Calculated properties

Q: What does PBEsol give for cubic ordered V3Ge0.5Si0.5(2 1 0) surface (Pm-3)?
A: The E_surf is 2.6 J m⁻².

Task: estimate the DD-r2SCANH with spin-orbit coupling result for tetragonal Cs2 Hg1 O2 (I4/mmm).
Answer: offset of the lowest direct gap above the band gap computed with DD-r²SCANH 0.08 eV

Task: estimate the G0W0@r2SCAN (with r2SCAN's spin-orbit coupling added) result for tetragonal Be1 Te2 Zn1 (P-4m2).
Answer: computed min. direct gap (G0W0, incl. SOC) 2.98 eV and computed G₀W₀+SOC gap difference Eg(direct) − Eg(fundamental) 0.24 eV

Q: What does r2SCAN give for K2Dy4Cu4S9 (C2/m) (remark: 4f levels left out)?
A: The computed electronic band gap is 1.0 eV.

Q: What does r2SCAN give for orthorhombic Ac4 Ge1 Te3(2 0 1) surface (Cmmm)?
A: The E_surf is 0.5 J m⁻².

Task: estimate the r2SCAN result for the (10-11) surface of Dy2Fe14Al3 (R3m) (slab: large).
Answer: ΔE_F* (r2SCAN) -2.252 eV

Q: What does r2SCAN give for orthorhombic Al1 Ge1 In1 S1 (I2_12_12_1)?
A: The enthalpy of formation is -0.4 eV per atom.

Q: What does G0W0@r2SCAN give for orthorhombic Cd3 S2 Te1 (Fdd2)?
A: The computed minimum direct gap minus fundamental gap from G0W0, excluding exciton binding is 0.00 eV.

Task: estimate the r2SCAN result for monoclinic Fe1 Ga2 Mn3 (Cm).
Answer: bulk modulus 90 GPa

Q: What does r2SCAN give for the (10-11) surface of Mo2Ga2C (P63/mmc)?
A: The E_surf is 1.8 J m⁻².

Q: What does r2SCAN give for monoclinic C3 Nb2 V1 (C2/m)?
A: The magnetic moment per atom is 0.0 μB per atom.

Q: What does r2SCAN give for tetragonal Pt2Si(0 0 1) surface?
A: The work function is 5.1 eV.
When Pt2Si (I4/mmm) is measured, the work function is 5.6 eV (approximate mid-value of reported values).

Q: What does r2SCAN give for a dilute F impurity in orthorhombic C1 Ti1 V2 (Cmcm)?
A: The heat of solution of fluorine on the carbon sublattice is -1.66 eV, the ΔH_sol(F on C site) at saturation is 3.15 eV and the volume change per F atom substituting for C is 4.5 Å³.

Task: estimate the r2SCAN result for Ti3SiO (Cmcm).
Answer: magnetic moment per atom 0.0 μB per atom

Task: estimate the r2SCAN result for a neutral vacancy on the oxygen sublattice in orthorhombic Cr1 Ir1 O4 (Cmmm) (O-rich).
Answer: formation energy E_f 3.7 eV

Task: estimate the r2SCAN result for tetragonal Ga3 Zr5(1 0 1) surface (I4/mcm).
Answer: work function 3.7 eV

Q: What does r2SCAN give for tetragonal Al3 Mg1 Ni12 (P4/mmm)?
A: The bulk modulus is 187 GPa.

Task: estimate the r2SCAN result for interstitial He in La2Pd7Al12 (P-6).
Answer: difference in total cell magnetic moment (with minus without one interstitial He atom) 0.00 Bohr magnetons

Q: What does r2SCAN give for tetragonal B1 Cu3 Se4(1 0 2) surface (I-42m)?
A: The E_surf is 0.4 J m⁻².

Task: estimate the the study of doping limits (r2SCAN, against HSE06's band edges) result for CaAl2O4 (P21/c).
Answer: EF − EV at the p-type doping limit 1.58 eV

Q: What does r2SCAN give for monoclinic O4 Sc1 V1 (P2/c)?
A: The bulk modulus is 158 GPa.
When O4 Sc1 V1 (zircon, I41/amd) is measured, the bulk modulus is 178 GPa (300 K, high-pressure powder XRD).

Task: estimate the r2SCAN result for tetragonal B2 Nb3 (P4/mbm).
Answer: equilibrium crystal shape (ECS) elongation 1, flatness of the minimum-surface-energy crystal shape 1.04, surface area fraction of the dominant form on the equilibrium crystal shape 36 %, weighted surface energy of the Wulff shape 3.13 J m⁻², E_f of a 5 nm nanoparticle -0.404 eV per atom and particle sphericity from the Wulff construction 0.96

Task: estimate the r2SCAN result for GdV2O4 (I41/amd).
Answer: modulus of rigidity 76 GPa and Young's modulus 199 GPa

Q: What does r2SCAN give for trigonal Al1 Os3 V2 (P-3m1) (remark: the magnetic order is undecided)?
A: The largest atomic magnetic moment is 0.20 Bohr magnetons, the spontaneous magnetization is 0.05 T, the abs(P(EF)) is 40 % and the energy change from FM to the most stable non-FM ordering is 1 meV per magnetic atom.